Calculated properties

crystal & symmetry & experiment & functional & E$_{form}$ [eV/atom] \\
\hline
TlVCl3 & P63/mmc & - & r2SCAN+U+rVV10 & -1.46 \\
Ce$_2$CoIn$_8$ & P4/mmm & - & r2SCAN meta-GGA & -0.41 \\
La$_6$Mg$_5$Ag & Cmmm & - & r2SCAN meta-GGA & -0.13 \\
CeTe$_2$ & P4/nmm & - & r2SCAN+rVV10 & -1.51 \\
Rb3CdPu2O9 & Cm & - & r2SCAN meta-GGA & -2.24 \\
Ba$_6$PtAu$_2$P & R3 & - & r2SCAN meta-GGA & -0.77 \\
MnSiF$_6$·6H$_2$O & P-3 & - & r2SCAN+U+rVV10 & -1.77 \\
Pt$_8$CuGa$_2$ & C2/m & - & r2SCAN meta-GGA & -0.31 \\
PuNi3-type GdFe3 & R-3m & formation enthalpy = -37.2 kJ/mol (at 298 K, by solution calorimetry) & r2SCAN meta-GGA & -0.01 \\
Ti$_4$NbPd$_3$ & P4/mmm & - & r2SCAN meta-GGA & -0.40 \\
EuPuF6 & Fm-3m & - & r2SCAN meta-GGA & -4.00 \\
KCu$_2$CrCl$_8$ & P-1 & - & r2SCAN+U+rVV10 & -1.20 \\